Tl2CaBr4 (Pbam)
functional: r2SCAN+rVV10
shear modulus: 8.4 GPa
Young's modulus of elasticity: 22.3 GPa
Poisson's ratio ν: 0.32
density ρ: 5.37 g cm⁻³
bulk modulus: 20.2 GPa
universal elastic anisotropy index: 0.51

LiDyO$_2$ (lithium dysprosium oxide) (Pnma, #62)
functional: r2SCAN meta-GGA
shear modulus: 65.3 GPa
Young's modulus of elasticity: 168 GPa
Poisson's ratio ν: 0.28
density ρ: 6.77 g cm⁻³
bulk modulus: 130 GPa
universal elastic anisotropy index: 0.22

NiGa$_2$VO$_6$ (nickel gallium vanadium oxide) (C2/c, #15)
functional: r2SCAN+U
shear modulus: 73.5 GPa
Young's modulus of elasticity: 194 GPa
Poisson's ratio ν: 0.32
density ρ: 5.37 g cm⁻³
bulk modulus: 175 GPa
universal elastic anisotropy index: 0.37

Cs2GeSe4 (C2/m)
functional: r2SCAN+rVV10
shear modulus: 7.9 GPa
Young's modulus of elasticity: 20.3 GPa
Poisson's ratio ν: 0.29
density ρ: 4.36 g cm⁻³
bulk modulus: 16.3 GPa
universal elastic anisotropy index: 1.2
experimental value: Cs2GeSe4 (monoclinic): density = 4.34 g/cm³ (single crystal, calculated from X-ray cell)

NbP (niobium phosphide) (P-6m2, #187)
functional: r2SCAN meta-GGA
shear modulus: 119 GPa
Young's modulus of elasticity: 296 GPa
Poisson's ratio ν: 0.24
density ρ: 6.42 g cm⁻³
bulk modulus: 187 GPa
universal elastic anisotropy index: 0.81
experimental value: NbP (I41md): bulk modulus = 207 GPa (synchrotron XRD in a diamond anvil cell); NbP (tetragonal, I41md): density = 6.5 g/cm³ (298 K)

Hf$_2$MnSi$_2$ (hafnium manganese silicide) (P4/mbm, #127)
functional: r2SCAN meta-GGA
shear modulus: 101 GPa
Young's modulus of elasticity: 245 GPa
Poisson's ratio ν: 0.21
density ρ: 9.51 g cm⁻³
bulk modulus: 141 GPa
universal elastic anisotropy index: 0.62

Li$_3$NbO$_4$ (lithium niobium oxide) (I-43m, #217)
functional: r2SCAN meta-GGA
shear modulus: 64.6 GPa
Young's modulus of elasticity: 161 GPa
Poisson's ratio ν: 0.24
density ρ: 3.99 g cm⁻³
bulk modulus: 104 GPa
universal elastic anisotropy index: 0.90

Er3GaS6 (Cmc21)
functional: r2SCAN meta-GGA
shear modulus: 35.0 GPa
Young's modulus of elasticity: 90.6 GPa
Poisson's ratio ν: 0.29
density ρ: 5.71 g cm⁻³
bulk modulus: 72.6 GPa
universal elastic anisotropy index: 0.50
experimental value: density = 5.83 g/cm³ (orthorhombic, X-ray density)

Sr$_2$PtAgIn$_4$ intermetallic (Amm2, #38)
functional: r2SCAN meta-GGA
shear modulus: 25.5 GPa
Young's modulus of elasticity: 65.5 GPa
Poisson's ratio ν: 0.28
density ρ: 7.68 g cm⁻³
bulk modulus: 47.6 GPa
universal elastic anisotropy index: 0.87

Mn$_3$Cr$_2$Te$_8$ (manganese chromium telluride) (P-3m1, #164)
functional: r2SCAN+rVV10
shear modulus: 22.1 GPa
Young's modulus of elasticity: 56.0 GPa
Poisson's ratio ν: 0.27
density ρ: 6.31 g cm⁻³
bulk modulus: 39.4 GPa
universal elastic anisotropy index: 0.41

SrCr$_3$Ti$_4$O$_{12}$ (strontium chromium titanium oxide) (Im-3, #204)
functional: r2SCAN+U
shear modulus: 119 GPa
Young's modulus of elasticity: 303 GPa
Poisson's ratio ν: 0.27
density ρ: 4.91 g cm⁻³
bulk modulus: 218 GPa
universal elastic anisotropy index: 0.02

MnCr$_2$TiSe$_6$ (manganese chromium titanium selenide) (R3, #146)
functional: r2SCAN meta-GGA
shear modulus: 36.3 GPa
Young's modulus of elasticity: 94.0 GPa
Poisson's ratio ν: 0.29
density ρ: 5.41 g cm⁻³
bulk modulus: 75.9 GPa
universal elastic anisotropy index: 0.24